{"compound": "thortveitite-type Ca2As2O7", "space_group": "C2/m", "method": "DFT-HSE06", "high-frequency dielectric constant": 2.75, "frequency of the lowest Γ-point optical mode [cm⁻¹]": -23, "highest phonon frequency at Γ with the non-analytical term correction [cm⁻¹]": 1010}
{"compound": "magnesium mercury selenide (Mg3Hg2Se5)", "space_group": "I-4m2, tetragonal", "method": "DFT-HSE06", "volume [A^3/atom]": 27.6}
{"compound": "YGa intermetallic", "space_group": "Cmcm, orthorhombic", "method": "DFT-r2SCAN", "volume [A^3/atom]": 23.9, "measured": "volume = 23.79 Å³/atom (diffraction)"}
{"compound": "sodium samarium sulfide (NaSmS2)", "space_group": "R-3m, rhombohedral", "method": "Boltzmann equation in r2SCAN", "proportion of κL due to wave-like phonon tunnelling at 300 K (Boltzmann equation, r2SCAN) [%]": 2.00, "anisotropy factor κ_lat(max)/κ_lat(min) at T = 300 K from the BTE with the r2SCAN meta-GGA": 2.39, "lattice thermal conductivity along the least conductive direction at 300 K (BTE, r2SCAN) [W/m-K]": 1.88, "mean ratio of phonon line width to phonon frequency at 300 K (DFT-BTE, r2SCAN) [%]": 2.40, "average lattice thermal conductivity at 300 K (r2SCAN) [W/m-K]": 3.62}
{"compound": "YAuZn11 intermetallic", "space_group": "C2/m, monoclinic", "method": "DFT-r2SCAN", "volume [A^3/atom]": 15.5}
{"compound": "Zr3TaN2", "space_group": "P4/nmm", "method": "DFT-r2SCAN", "bandwidth of hyperbolic dispersion [eV]": 0.00, "chroma √(a*² + b*²)": 12, "L*": 78, "CIELAB red–green component": -3, "b* value": 12, "minimum plasma frequency over polarization directions [eV]": 2.63}
{"compound": "Tl3BSe2S(021) slab", "space_group": "P2_1/m, monoclinic", "method": "r2SCAN+rVV10", "surface energy [J m-2]": 0.31}
{"compound": "iron cobalt gallium germanide (Fe4Co8Ga3Ge)", "space_group": "R-3m, rhombohedral", "method": "r2SCAN+DMFT at 600 K with a fixed double counting, paramagnetic, with an assumed rate for phonons", "dc resistivity ρ at T = 600 K (DMFT) [μΩ cm]": 195, "paramagnetic DMFT Seebeck coefficient at 600 K [uV/K]": -25}
{"compound": "Cu2CdGeTe2Se2", "space_group": "C2", "method": "r2SCAN+rVV10", "r2SCAN-BTE κl ∥ a at 300 K [W/m-K]": 3.62, "b-axis lattice thermal conductivity at 300 K from the Boltzmann transport equation with r2SCAN [W/m-K]": 3.85, "lattice contribution to the c-axis thermal conductivity at 300 K from Boltzmann transport theory at the r2SCAN level [W/m-K]": 3.95, "cutoff MFP giving half of the total lattice thermal conductivity at 300 K by the BTE with the r2SCAN meta-GGA [nm]": 110.8, "κL (avg., isotopically pure, 300 K, r2SCAN-BTE) [W/m-K]": 3.77, "4-phonon to total scattering rate ratio for heat-carrying modes (phonon BTE, r2SCAN, 300 K) [%]": 15.9}
{"compound": "Y4ZnGa3 intermetallic", "space_group": "Im-3m, cubic", "method": "r2SCAN, with independent particles", "extinction coefficient k of the film at 365 nm": 2.96, "refractive index n of the film at 365 nm": 1.70}
{"compound": "Na2Pt3Al9 intermetallic", "space_group": "Cmcm, orthorhombic", "system": "(310) slab", "method": "DFT-r2SCAN", "surface energy [J m-2]": 1.18}
{"compound": "AgCuZnSiTe4", "space_group": "I-4, tetragonal", "method": "DFT-r2SCAN", "volume [A^3/atom]": 28.1}
{"compound": "manganese antimonate", "space_group": "P-31m, trigonal", "method": "r2SCAN+U", "volume [A^3/atom]": 12.2, "measured": "volume = 12.16 Å³/atom (298 K, diffraction)"}
{"compound": "Mg3WN4", "space_group": "Pmn21", "method": "DFT-HSE06", "theoretical E_gap [eV]": 4.85}
{"compound": "copper aluminum tin sulfide (CuAlSnS4)", "space_group": "Imma, orthorhombic", "method": "DFT-r2SCAN", "shear modulus G [GPa]": 45, "Young's modulus E [GPa]": 114}
{"compound": "Cu2(PO4)F", "space_group": "C2/c, monoclinic", "method": "r2SCAN+U", "shear modulus G [GPa]": 57, "Young's modulus E [GPa]": 151}
{"compound": "TaRu2 intermetallic", "space_group": "I4/mmm, tetragonal", "system": "(103) slab", "method": "r2SCAN+rVV10", "WF [eV]": 4.82}
{"compound": "Ba2IrSiO6", "space_group": "Fm-3m, cubic", "method": "DFT-r2SCAN", "D_calc [g/cc]": 8.26, "energy relative to competing phases [meV/atom]": 310, "cohesive energy of the solid [eV atom⁻¹]": 5.55, "Fermi-level density of states [per eV per atom]": 0.33}
{"compound": "Y5Pd2In4 intermetallic", "space_group": "Pbam, orthorhombic", "method": "DFT-r2SCAN", "D_calc [g/cc]": 6.91, "energy relative to competing phases [meV/atom]": -2, "cohesive energy of the solid [eV atom⁻¹]": 4.29, "Fermi-level density of states [per eV per atom]": 0.58}
{"compound": "indium aluminum antimonide (InAlSb2)", "space_group": "I-42d, tetragonal", "system": "(102) slab", "method": "DFT-r2SCAN", "surface energy [J m-2]": 0.54}
{"compound": "Hf5Rh2In4 intermetallic", "space_group": "Pbam, orthorhombic", "system": "(210) slab", "method": "DFT-r2SCAN", "surface energy [J m-2]": 1.64}
{"compound": "ZnAlSbSe", "space_group": "R3m, rhombohedral", "system": "temperature: 300, mass of: Se, mass: 127.6", "method": "Boltzmann equation in r2SCAN+rVV10, with Se's mass set to 127.6", "relative coherence contribution to the lattice thermal conductivity at 300 K (BTE, r2SCAN, one element's mass changed) [%]": 0.86, "4-phonon to total scattering rate ratio τ_4ph⁻¹/τ_tot⁻¹ for heat-carrying modes with one element's mass rescaled (phonon BTE, r2SCAN, 300 K) [%]": 11.7, "κ-weighted median phonon MFP at 300 K with mass substitution on one element (Boltzmann transport, r2SCAN meta-GGA) [nm]": 73.9, "r2SCAN phonon thermal conductivity in the a direction at 300 K from Boltzmann transport theory with one element's mass artificially altered [W/m-K]": 7.96, "r2SCAN lattice thermal conductivity κ_lat in the b direction at 300 K from the Boltzmann transport equation with one element's mass altered [W/m-K]": 7.96, "lattice thermal conductivity along the c axis at 300 K (BTE, r2SCAN, one element's mass modified) [W/m-K]": 9.65}
{"compound": "post-perovskite ferric oxide", "method": "PBEsol+DMFT at 600 K with no U on the anions, paramagnetic, at long wavelengths", "long-wavelength index of refraction from dynamical mean-field theory": 2.01, "measured": "Fe2O3 (hematite, R-3c): refractive index = 3.22 (at 589 nm)"}
{"compound": "SrIr6B4", "space_group": "P6/mmm", "method": "DFT-r2SCAN", "net magnetic moment μ [μ_B/atom]": 0.00}
{"compound": "Zn2Sn2Sb3P", "space_group": "C2, monoclinic", "method": "r2SCAN+rVV10", "net magnetic moment μ [μ_B/atom]": 0.00}
{"compound": "strontium magnesium tin nitride (SrMg3SnN4)", "space_group": "Cm, monoclinic", "system": "(10-1) slab", "method": "DFT-r2SCAN", "surface energy [J m-2]": 1.24}
{"compound": "scheelite-type zirconium silicate", "method": "DFT-r2SCAN", "net magnetic moment μ [μ_B/atom]": 0.00}
{"compound": "iron cobalt silicide (FeCoSi)", "space_group": "Pnma, orthorhombic", "system": "(100) slab", "method": "DFT-r2SCAN", "surface energy [J m-2]": 1.73}
{"compound": "Sb4Te3S3", "space_group": "Pmc2_1, orthorhombic", "method": "DFT-r2SCAN", "theoretical Kane energy EP of the lowest direct interband transition [eV]": 0.26}
{"compound": "Ti2InC MAX phase", "method": "phonons alone in r2SCAN, at 300 K", "r2SCAN electron mean free path at 300 K, including any spin-orbit correction [nm]": 18.3, "r2SCAN electron-phonon resistivity at 300 K, SOC-corrected where applicable [μΩ cm]": 11.87}
{"compound": "La4ThSbTe4", "space_group": "I4/m, tetragonal", "method": "r2SCAN+rVV10", "formation energy per atom [eV atom⁻¹]": -1.67}
{"compound": "LaAgHg5 intermetallic", "space_group": "P4/mmm, tetragonal", "method": "Meep, on r2SCAN", "WGP extinction ratio at 248 nm [dB]": 14.6, "pass-axis transmittance of the wire grid at 248 nm [%]": 39}